Computed values

Task: estimate the PBE+D3 result for a sheet of rhombohedral Bi2Se3 (R-3m) (1 layer).
Answer: theoretical min. direct gap 1.308 eV
Measurements on Bi2Se3 (tetradymite-type layered, R-3m) find an optical gap of 0.58 eV (few layers, film, 4 layers, optical absorption).

Q: What does PBE+D3(BJ) give for rhombohedral In2S4Zn (R3m, no. 160)?
A: The theoretical min. direct gap is 0.304 eV.
In experiments on it, the band gap is 2.86 eV (300 K, direct, allowed, optical).

Q: What does HSE give for the hexagonal CCaFKO3 (11-20) surface (P-6m2, no. 187) (7.7-Å-thick slab)?
A: The theoretical min. direct gap is 5.366 eV.

Q: What does GLLB-SC give for a 2D slab of monoclinic ClF4Ge4N (Cm, no. 8) (1L)?
A: The theoretical min. direct gap is 5.610 eV.

Q: What does GGA-PBE give for monoclinic GeMgO3 (C2/m, no. 12)?
A: The theoretical min. direct gap is 2.784 eV.
Measurements on GeMgO3 (Pbca) find an optical gap of 5.68 eV (polycrystal, 295 K, diffuse reflectance).

Q: What does revPBE give for the (11-20) surface of LiInAsCl (R3m) (4.2 Å film)?
A: The theoretical min. direct gap is 2.195 eV.

Q: What does GGA-PBE give for the rhombohedral Mg4Se3Te (11-20) surface (R3m, no. 160) (6.5-Å-thick slab)?
A: The theoretical min. direct gap is 2.351 eV.

Task: estimate the GGA-PBEsol result for orthorhombic CdSSeZn (Pmc2_1, no. 26).
Answer: theoretical min. direct gap 0.951 eV
Experimentally, Cd0.5Zn0.5S0.5Se0.5 (wurtzite, P63mc) has a band gap of 2.45 eV (film, 300 K, optical transmission).

Q: What does HSE06@PBE give for the rutile F2Zn (001) surface (P4_2/mnm, no. 136) (7.9-Å-thick slab)?
A: The theoretical min. direct gap is 6.075 eV.
When bulk F2Zn (P42/mnm) is measured, the band gap is 7.0 eV.

Task: estimate the HSE06@PBE result for the orthorhombic GeO4Zr (010) surface (Cmmm, no. 65) (13.4-Å-thick slab).
Answer: theoretical min. direct gap 3.111 eV

Q: What does GGA-PBEsol give for the rhombohedral IPZn2 (11-20) surface (R3m, no. 160) (4.0-Å-thick slab)?
A: The theoretical min. direct gap is 2.794 eV.

Q: What does SCAN give for the monoclinic Al3As3Ga2P2 (010) surface (Cm, no. 8) (5.9-Å-thick slab)?
A: The theoretical min. direct gap is 0.867 eV.

Q: What does GGA-PBE give for the monoclinic AlCu3In2O6 (010) surface (C2/m, no. 12) (4.8-Å-thick slab)?
A: The theoretical min. direct gap is 0.410 eV.

Q: What does HSE06@PBE give for the orthorhombic AlAs2Ga2Sb (100) surface (Imm2, no. 44) (8.3-Å-thick slab)?
A: The theoretical min. direct gap is 1.382 eV.

Q: What does HSE06@PBE give for the (110) surface of zinc-blende GaP (F-43m) (5.8 Å film)?
A: The theoretical min. direct gap is 1.608 eV.
Experiment gives bulk GaP (sphalerite, F-43m) a smallest direct gap of 2.9 eV.

Task: estimate the PBE0@PBE result for the (010) surface of GeSiN2O (Cc) (8.5 Å film).
Answer: theoretical min. direct gap 4.564 eV